DFT results

HfZr$_4$S$_3$Se$_7$ (No. 156) was studied in r2SCAN+D3(BJ), where its volume equals 24.6 Å³ per atom.

YAuGe (No. 186) was studied in PBEsol, where its volume equals 20.3 Å³ per atom. In the lab, it shows a volume of 20.52 Å³/atom (diffraction).

4H-zinc sulphide (No. 186) was studied in r2SCAN, where its volume equals 19.6 Å³ per atom. Measurements on it find a volume of 19.81 Å³/atom (4-layer polytype, diffraction).

Within PET-OMAD-S (machine-learned potential), Y$_3$Zr (No. 25) is found to have a volume of 28.3 Å³ per atom.

Within HSE12, BaCdAu$_2$Ga (No. 119) is found to have a volume of 25.0 Å³ per atom.

Within PBEsol, thortveitite-type indium disilicate (uniaxial [001] strain of -2%) is found to have a volume of 11.9 Å³ per atom. Experimentally, unstrained In2Si2O7 (C2/m) has a volume of 11.89 Å³/atom (300 K, diffraction).

GaAl$_2$PSb$_2$ (No. 156) was studied in PET-OMAD-S (machine-learned potential), where its volume equals 26.0 Å³ per atom.

ZrV$_4$W (No. 216) (P = 9 GPa) was studied in r2SCAN+rVV10, where its volume equals 14.4 Å³ per atom.

Within AM05, BaAsSi (No. 187) is found to have a volume of 26.7 Å³ per atom.

Within HSE06, LaPdCuGa (R3m) is found to have a volume of 20.5 Å³ per atom.

Within PBEsol, wurtzite indium(III) nitride (uniaxial [11$\bar{2}$0] strain of -2.4%) is found to have a volume of 15.3 Å³ per atom. When unstrained InN (P63mc) is measured, the volume is 15.39 Å³/atom (diffraction).

Within PBEsol, La3AsP (C2/m) is found to have a volume of 31.6 Å³ per atom.

BaMg$_2$As$_2$O$_8$ (No. 148) (P = 4.5 GPa) was studied in r2SCAN+D4, where its volume equals 12.0 Å³ per atom.

ScRhS (F-43m) was studied in r2SCAN+D3(BJ)-ATM, where its volume equals 16.9 Å³ per atom.

Within r2SCAN+rVV10, CaMnF$_6$ (No. 148) ((0001)-plane biaxial strain: +1%) (remark: doubtful: it relaxed to a cell whose proportions differ from the given one's by over 8%) is found to have a volume of 13.2 Å³ per atom.

Within PBEsol, MgZnS$_2$ (No. 156) (P = 4 GPa) is found to have a volume of 19.8 Å³ per atom.

GdCuOSe (No. 129) (uniaxial [100] strain of +2.25%) was studied in PBEsol, where its volume equals 16.2 Å³ per atom.

Within SOGGA, Hg$_2$Zn$_2$STe$_3$ (No. 6) is found to have a volume of 28.4 Å³ per atom.

Within PBE0-1/3, In2O3 (Pbcn) (-3% biaxial strain in the (010) plane) is found to have a volume of 11.7 Å³ per atom. As measured, unstrained In2O3 (R-3c) has a volume of 12.61 Å³/atom (diffraction).

AlGaN$_2$ (No. 156) (4/4 superlattice) was studied in r2SCAN, where its volume equals 10.9 Å³ per atom.

InBPAs (No. 25) was studied in PET-OMat-S (machine-learned potential), where its volume equals 19.3 Å³ per atom.

Within r2SCAN+SOC, Na$_3$Tl$_2$Br$_5$ (No. 12) is found to have a volume of 31.1 Å³ per atom.

Nb$_4$Se$_7$S (No. 160) was studied in rVV10, where its volume equals 22.5 Å³ per atom.

Within HSE06, SrCaSc$_2$P$_2$O$_2$ (No. 6) is found to have a volume of 22.7 Å³ per atom.